{"compound": "Pt5CuP", "space_group": "P4/mmm", "method": "PET-MAD-S 1.6 (machine-learned potential)", "atomic volume [Å^3/atom]": 14.8}
{"compound": "trigonal TiS2O6", "space_group": "P-3m1", "system": "constrained to the ZrS2O6 lattice", "method": "DD-RSH-CAM", "onset energy of strong light absorption (abs. coeff. 10/μm) [eV]": 4.468, "power reflection coefficient at 589 nm [%]": 10.97, "index of refraction at 589 nm": 1.991, "k (589 nm)": 0.000, "index of refraction at 193 nm": 1.962, "k (193 nm)": 2.385}
{"compound": "TiV3Sn2Ge2", "space_group": "P3m1", "method": "DFT-LDA", "magnetic moment per atom [μ_B/atom]": 0.00}
{"compound": "rhombohedral CsNaTlBi", "space_group": "R3m", "method": "HSE06 hybrid DFT", "remark": "doubtful: it includes the strain energy of another functional's geometry", "formation energy [eV per atom]": -0.34}
{"compound": "tetragonal CrFe5Al2", "space_group": "I4/mmm", "method": "r2SCAN meta-GGA", "remark": "doubtful: it relaxed to a cell whose proportions differ from the given one's by over 8%", "formation energy [eV per atom]": -0.01}
{"compound": "trigonal SrFe2Se6", "space_group": "P-31m", "system": "at p = 0.5 GPa", "method": "DFT (PBEsol)", "remark": "doubtful: the cell's symmetry or starting geometry may have kept it from a lower structure", "unit-cell edge length a [Å]": 6.484, "c-axis lattice parameter [Å]": 5.518, "mass per unit volume [g/cm³]": 5.564, "mean nearest-neighbour (NN) spacing [Å]": 2.433, "minimum distance from Fe to its nearest neighbors [Å]": 2.346, "first-shell Fe bond distance (max.) [Å]": 2.346}
{"compound": "orthorhombic Pd3Ag2Bi", "space_group": "Cmmm", "system": "constrained to the Pd3Ag2Sn lattice", "method": "optB88-vdW", "density of electronic states g(E) within roughly 0.2 eV on either side of the Fermi level [states/eV per atom]": 0.467}
{"compound": "ScFe2Ga4", "space_group": "I4/mmm", "method": "MACE-MPA-0 (machine-learned potential)", "remark": "without LO-TO splitting", "highest optical phonon frequency at Γ [cm⁻¹]": 270}
{"compound": "In6AlSb7", "space_group": "R3m", "system": "+1.5% uniaxial strain along [1-100], other dimensions held", "method": "r2SCAN meta-GGA", "remark": "doubtful: the gap is so narrow that the bands may be crossed or inverted", "calculated E_gap [eV]": 0.10}
{"compound": "monoclinic Pt4ZrSTe9", "space_group": "Cm", "system": "constrained to the Hf4ZrSTe9 lattice", "method": "r2SCAN+rVV10", "mean nearest-neighbour (NN) spacing [Å]": 2.656, "mean distance between the Pt site and its first-shell neighbors [Å]": 2.676}
{"compound": "AuAg2S2", "space_group": "I4/mmm", "method": "r2SCAN+D3(BJ)", "unit-cell edge length a [Å]": 3.616, "c-axis lattice parameter [Å]": 15.38, "mass per unit volume [g/cm³]": 7.875, "mean nearest-neighbour (NN) spacing [Å]": 2.406}
{"compound": "monoclinic C3H3BrN2S3", "space_group": "P21/m", "system": "-1% biaxial strain parallel to (001)", "method": "r2SCAN+D3(BJ)", "remark": "doubtful", "average electron effective mass [m_e]": 3.55}
{"compound": "rhombohedral Sc2Ru3Co", "space_group": "R-3m", "system": "uniaxial [0001] strain of +2%", "method": "DFT-LDA", "atomic volume [Å^3/atom]": 14.9}
{"compound": "rhombohedral PtAg6", "space_group": "R-3m", "system": "at p = 10 GPa", "method": "DFT-LDA", "density of electronic states g(E) within roughly 0.2 eV on either side of the Fermi level [states/eV per atom]": 0.265}
{"compound": "TaW2", "space_group": "Fd-3m", "method": "HSE06 hybrid DFT", "density of electronic states g(E) within roughly 0.2 eV on either side of the Fermi level [states/eV per atom]": 0.531, "Voigt–Reuss–Hill shear modulus [GPa]": 105.8, "Hill-averaged Young's modulus [GPa]": 281.8, "C11 [GPa]": 385.5, "C12 [GPa]": 225.6, "C44 [GPa]": 127.6}
{"compound": "NaGaTe2", "space_group": "P-4m2", "system": "+1% biaxial strain in the (001) plane, other dimensions held", "method": "HSE06 hybrid DFT", "onset energy of strong light absorption (abs. coeff. 10/μm) [eV]": 2.974, "power reflection coefficient at 589 nm [%]": 20.49, "index of refraction at 589 nm": 2.636, "k (589 nm)": 0.201, "index of refraction at 193 nm": 2.097, "k (193 nm)": 1.885}
{"compound": "B5P2AsSb2", "space_group": "R3m", "method": "r2SCAN meta-GGA", "formation energy [eV per atom]": 0.05}
{"compound": "orthorhombic NbV2P", "space_group": "Cmcm", "method": "PBEsol+DMFT", "max. long-lived d moment (PM state) [μB]": 0.173, "largest instantaneous d-shell magnetic moment [μB]": 1.841, "quasiparticle mass renormalization": 1.220}
{"compound": "orthorhombic Ru2BC3", "space_group": "Fmm2", "method": "HSE06 hybrid DFT", "atomic volume [Å^3/atom]": 8.7}
{"compound": "tetragonal Ti4CoZn3", "space_group": "P4/mmm", "method": "DFT (PBEsol)", "atomic volume [Å^3/atom]": 14.3}
{"compound": "orthorhombic manganese ditelluride (MnTe2)", "space_group": "Pnnm", "measured": "MnTe2 (Pa-3): formation enthalpy = -125 kJ/mol (at 298 K, from electromotive forces at 300–450 K)", "method": "r2SCAN meta-GGA", "remark": "doubtful: it includes the strain energy of another functional's geometry", "formation energy [eV per atom]": -0.17}
{"compound": "cubic silver(I) phosphate (Ag3PO4)", "space_group": "P-43m", "measured": "Ag3PO4 (P-43n): volume = 13.68 Å³/atom (diffraction)", "method": "PBEsol+D3(BJ)", "atomic volume [Å^3/atom]": 13.7}
{"compound": "trigonal TaWNb2S8", "space_group": "P3m1", "method": "HSE06+D3(BJ)", "calculated E_gap [eV]": 0.00}
{"compound": "tetragonal Fe2CoNi", "space_group": "P4/mmm", "method": "r2SCAN meta-GGA", "magnetic moment per atom [μ_B/atom]": 2.11}